Calculated properties

When the V$_{\mathrm{Se}}^{×}$ defect in a sheet of gallium(II) selenide (GaSe) (36-atom cell, Ga-rich) is calculated with DFT (LDA) (remark: doubtful: it includes the strain energy of another functional's geometry), the E$_{f}$ is 1.90 eV.

When WSiC$_{2}$ (R3m, rhombohedral) is calculated with DFT-PBE, the DOS within ~0.4 eV of E$_{F}$ is 0.414 states/eV per atom.

When the Ti$_{\mathrm{i}}^{×}$ defect in ordered PbZr$_{0.5}$Ti$_{0.5}$O$_{3}$ (P4mm, tetragonal) (30-atom cell, from the pure elements) is calculated with DFT (LDA) (remark: doubtful: it includes the strain energy of another functional's geometry), the E$_{f}$ is 0.97 eV.

We ran DFT-PBEsol on the V$_{\mathrm{Ni}}^{×}$ defect (site 2 of 3) in Ni$_{3}$CoSi$_{4}$ (Pm, monoclinic) (32-atom cell) and found that its mean radial displacement of the defect's first coordination shell (positive outward) is -0.046 Å and its maximum displacement of a host atom from its unrelaxed position is 0.211 Å.

When ordered Sc$_{0.625}$Al$_{0.125}$In$_{0.25}$N (P2, monoclinic) is calculated with PET-MAD-S 1.6+D3(BJ) (machine-learned potential), the Voigt–Reuss–Hill shear modulus is 143.3 GPa, the Hill-averaged Young's modulus is 349.2 GPa, the ω$_{max}$(Γ) of the simulation cell is 665.2 1/cm, the mixing energy relative to Sc$_{5}$Al$_{3}$N$_{8}$ and Sc$_{5}$In$_{3}$N$_{8}$ in the Cmm2 structure is 14.86 meV per atom, the polycrystalline Poisson's ratio ν (Hill average) is 0.218 and the longitudinal sound velocity v$_{l}$ (polycrystalline) is 8.481 km/s.

As measured, AlN (P63mc) has an electron affinity of 1.9 eV. We ran vdW-DF-cx on the (11$\bar{2}$0) facet of aluminum nitride (AlN) (4.7 Å film) and found that its electron affinity χ is 3.39 eV.

We ran SevenNet-l3i5 (machine-learned potential) on a neutral Sn-on-Ge antisite in SnGe (Pmma) (32-atom cell, Ge-rich) and found that its E$_{f}$ is 0.00 eV.

We ran RPBE on Bi$_{7}$Si (Pm$\bar{3}$m, cubic) (remark: doubtful: it includes the strain energy of another functional's geometry) and found that its ΔH$_{f}$ is 0.25 eV/atom.

When the Cl$_{\mathrm{Se}}$ defect in a sheet of tantalum diselenide (TaSe$_{2}$) (12.5% Cl) is calculated with DFT-r2SCAN (remark: doubtful), the work function is 5.36 eV.

When a sheet of HfZrS4 (C2/m) (2 layers) is calculated with rev-vdW-DF2, the valence band maximum below the vacuum level is 6.52 eV.

We ran DFT-PBE on ordered ZnTe$_{0.25}$S$_{0.25}$Se$_{0.5}$ (Cm, monoclinic) and found that its ΔH$_{f}$ is -0.60 eV/atom.

When the (11-20) surface of In2Ga2AlAs5 (R3m) (4.2 Å film) is calculated with DFT-PBE, the valence band maximum below the vacuum level is 5.26 eV.

We ran DFT-r2SCAN on NbZrTiN3 (Fmm2) and found that its calculated band-gap energy is 0.00 eV.

We ran DFT-PBEsol on Al$_{3}$P$_{2}$As (Imm2, orthorhombic) and found that its calculated largest energy gap near the Fermi level is 1.332 eV and its calculated gap between the highest occupied and lowest unoccupied levels is 1.332 eV.

Experimentally, WO2 (P21/c) has a volume of 11.09 Å³/atom (diffraction). We ran DFT-PBE on rutile-type tungsten dioxide and found that its V/N is 11.2 Å^3/atom.

When C11b tungsten disilicide (under +2% of biaxial strain in the (001) plane) is calculated with DFT-PBEsol, the DOS within ~0.4 eV of E$_{F}$ is 0.126 states/eV per atom.